TaZr₂N₃ (space group I4/mmm, tetragonal); PBEsol; computed electronic band gap: 0.0 eV
β-Si₃N₄; BLYP; computed smallest direct gap: 4.623 eV [measured: Si3N4 (Fd-3m): band gap 4.85 eV (powder, soft X-ray emission and absorption)]